MS2 predicts that ordered Sc0.25In0.75N (space group #215) has a volume of 15.2 Å³/atom.
GLLB-SC predicts that tantalum pentoxide (space group #65) (+2% biaxial strain parallel to (100)) (remark: doubtful) has a hole mass (harmonic mean over directions) of 2.594 m_e.
DFT-r2SCAN gives RhCo (space group #221) a net moment of 1.63 μB/atom.
PET-OMat-S (machine-learned potential) gives full-Heusler MnNi2Ge a volume of 12.1 Å³/atom.
PBE+D3(BJ) predicts that PbVO3 (space group #99) (ferromagnetic (110) sheets with alternating magnetization) has a net moment of 0.00 μB/atom.
DFT-r2SCAN gives CaMg2Bi2 (space group #164) (remark: doubtful) a mean electron mass of 0.07 m_e.
PET-OMat-S (machine-learned potential) predicts that Fe2Co (space group #69) has an energy of formation of -0.01 eV/atom.
DFT-PBEsol predicts that Co2Ni3Si10 (space group #71) (uniaxial strain ∥ [010]: +0.8%) has a lattice constant a of 3.768 Å, a lattice constant b of 5.377 Å, a lattice constant c of 18.82 Å, a density of 5.005 g/cm³, a mean distance to the nearest neighbour of 2.300 Å and a shortest distance from Si to its first shell of neighbours of 2.285 Å.
DFT-PBEsol predicts that MnSnTa2O8 (space group #12) (FM state) has a largest spin moment on one atom of 4.415 μB.
DFT-PBEsol gives Cs2LuAgI6 (space group #225) a computed band gap of 1.98 eV.
MACE-MPA-0 (machine-learned potential) predicts that TiTaNbCo9 (space group #99) has a lowest optical phonon at the zone centre (negative if imaginary) of 96.94 cm⁻¹.
rev-vdW-DF2 predicts that MoVS4 (space group P-6m2) has a lattice constant a of 3.164 Å, a lattice constant c of 12.07 Å, a density of 4.367 g/cm³, a mean distance to the nearest neighbour of 2.379 Å, a shortest distance from V to its first shell of neighbours of 2.352 Å and a longest distance from V to its first shell of neighbours of 2.352 Å.
DFT-PBE gives Fe2Co2MnNi (space group #123) an energy of formation of -0.02 eV/atom.
DFT-PBE predicts that InGaAsSb (space group R3m) (remark: doubtful: it includes the strain energy of another functional's geometry) has an energy of formation of -0.13 eV/atom.
DFT-PBE predicts that ordered Sr0.5Ca0.5HfO3 (space group #123) has an energy of formation of -3.32 eV/atom.
DFT-PBE predicts that GaAlNP (space group Pmm2) (+1% biaxial strain in the (001) plane) has an energy relative to the unstrained cell of 1.529 meV/atom and a mean in-plane stress, positive in tension of 1.653 GPa.
optB88-vdW gives C11b Cr2Al (remark: doubtful: it includes the strain energy of another functional's geometry) an energy of formation of -0.13 eV/atom. Experiment gives it a formation enthalpy of -32.7 kJ/mol (C11).
DFT-PBE predicts that V4Ni4GaSi3 (space group #215) (in the V4Ni4SnSi3 lattice) has a mean distance to the nearest neighbour of 2.393 Å and a mean distance from the Ga site to its 10 nearest neighbours of 2.676 Å.
DFT-PBEsol gives a sheet of HfZrTiSe6 (+2.4% biaxial strain in its plane) an electron affinity of 5.36 eV.
DFT-PBEsol gives MgGa2GeN4 (space group Pmm2) (+1% biaxial strain in the (001) plane) a lowest optical phonon at the zone centre (negative if imaginary) of 142.2 cm⁻¹.
PBE+D3(BJ) gives InGaSSe (space group P-3m1) (+1.2% biaxial strain in the (0001) plane) (remark: without LO-TO splitting) a top optical phonon of 297 cm-1.
DFT-r2SCAN predicts that La2HfN2Se2 (space group #187) (remark: doubtful: the gap is so narrow that the bands may be inverted) has a mean electron mass of 0.20 m_e.
DFT-PBEsol predicts that ordered TiGe0.5Si1.5 (space group #21) ([001] axis strained by +1.5%, remaining dimensions unchanged) (remark: doubtful: the average over energy may be far from the value at the Fermi level itself, and can even change the other way) has a density of states within about 0.4 eV of the Fermi level of 0.371 states/eV per atom.
DFT-r2SCAN gives B20 MnSi (space group P213) (-0.75% biaxial strain in the (001) plane) a net moment of 0.95 μB/atom. Measurements on unstrained MnSi (B20, P213) find a saturation moment per atom of 0.2 μB (spontaneous moment per Mn; helimagnetic in zero field).
PBE+D3 gives α-sodium aluminate (uniaxial strain ∥ [1-100]: -1%) a mean electron mass of 0.40 m_e.
DFT-PBEsol gives InGa3Al2As6 (space group #156) a volume of 23.6 Å³/atom.
DFT-PBEsol predicts that ordered Sr3Sn0.5Ge0.5O (space group #44) has a volume of 25.9 Å³/atom.
DFT-PBE predicts that vacancy-ordered double perovskite cesium hexachlorostannate (space group #225) has a lattice constant a of 10.73 Å, a density of 3.206 g/cm³, a mean distance to the nearest neighbour of 2.772 Å, a shortest distance from Cs to its first shell of neighbours of 3.801 Å and a longest distance from Cs to its first shell of neighbours of 3.801 Å. When it is measured, a = 10.355 Å (powder, diffraction).
PET-OMat-S (machine-learned potential) gives La4B2N5 (space group #12) an energy of formation of -1.40 eV/atom.
DFT-PBEsol predicts that NbV3O8 (space group P2/m) (+3.6% shear strain between [100] and [010]) has a density of states within about 0.4 eV of the Fermi level of 0.497 states/eV per atom, a spin polarisation near the Fermi level of 82.55 %, a largest spin moment on one atom of 1.059 μB, an energy relative to the unstrained cell of 4.738 meV/atom and a shear stress of 4.107 GPa.
MACE-MPA-0 (machine-learned potential) gives fcc palladium a bulk modulus of 141 GPa. In the lab, it shows a bulk modulus of 180 GPa (fcc).
DFT-PBEsol gives ordered AlP0.25As0.75 (space group #25) (remark: doubtful) a mean electronic relative permittivity of 9.227 and a long-wavelength refractive index (mean over directions) of 3.038.